Simulation summary

Measurements on unstrained ZnSe (F-43m) find a Poisson's ratio of 0.28 (polycrystal, CVD), a longitudinal speed of sound of 4.27 km/s (298 K), a transverse speed of sound of 2.46 km/s and a Debye temperature of 273 K. PBE+U predicts that tetragonal zinc selenide in I4̄m2 (lattice fixed to that of MnSe) has an elastic constant C44 of 26.96 GPa, a Poisson's ratio (Hill average) of 0.163, a longitudinal speed of sound in a polycrystal of 3.574 km/s, a transverse speed of sound in a polycrystal of 2.267 km/s and an elastic Debye temperature of 247.4 K. GGA-PBEsol predicts that monoclinic SiCO₄ in P2₁ ((010) biaxial strain, ε_∥ = +2.4%, ε_⊥ = 0) has an energy relative to the unstrained cell of 6.195 meV/atom and a mean in-plane stress, positive in tension of 3.701 GPa. r2SCAN+rVV10 gives tetragonal NaNdBiI in P4/mmm (remark: doubtful) a density of states within about 0.2 eV of the Fermi level of 1.108 states/eV per atom, a mean Fermi velocity of 1.378 10⁵ m/s and a spin polarisation near the Fermi level of 84.37 %. PBE+D3(BJ) gives monoclinic ordered InTe₀.₅Se₀.₅ in Cm (-2.4% uniaxial strain parallel to [100]) a volume of 32 Å³/atom. rigid-ion Morse (force field) gives tetragonal Sr₂ZrSnO₆ in P4/mmm (under an applied pressure of 4 GPa) a volume of 14 Å³/atom. Measurements on Co2Si (Pnma) at ambient pressure find a volume of 10.89 Å³/atom (diffraction). GGA-PBEsol gives Co2Si in P63/mmc (at 16 GPa) a volume of 10 Å³/atom. PET-OMAD-S (machine-learned potential) gives Ag3Cu3SnSb in Pmm2 (+1% biaxial strain in the (001) plane) an energy relative to the unstrained cell of 1.334 meV/atom and a mean in-plane stress, positive in tension of 1.119 GPa. GGA-PBE predicts that alpha-vanadium(V) oxide ((100)-plane biaxial strain: -1.5%) has a hole mass (harmonic mean over directions) of 2.951 m_e, an energy relative to the unstrained cell of 1.891 meV/atom and a mean in-plane stress, positive in tension of -1.467 GPa. r²SCAN gives ZnCd2WN4 in Pc (-0.75% biaxial strain in the (001) plane) a longest distance from W to its first shell of neighbours of 1.889 Å and a strain normal to the (001) plane of 0.805 %. rev-vdW-DF2 predicts that monoclinic GaB₂N₃ in C2/m has a formation energy of -0.7 eV/atom. PET-OMAD-S+D3(BJ) (machine-learned potential) predicts that rhombohedral ordered Sc₀.₅Ga₀.₅N in R3̄m has an elastic constant C44 of 86.95 GPa, a Poisson's ratio (Hill average) of 0.291, a longitudinal speed of sound in a polycrystal of 7.912 km/s, a transverse speed of sound in a polycrystal of 4.295 km/s and an elastic Debye temperature of 661.1 K. GGA-PBEsol gives orthorhombic PdAuSn₈ in C222 a lattice constant a of 6.454 Å, a lattice constant b of 11.49 Å, a lattice constant c of 6.487 Å, a density of 8.649 g/cm³, a mean distance to the nearest neighbour of 2.791 Å and a shortest distance from Sn to its first shell of neighbours of 2.779 Å.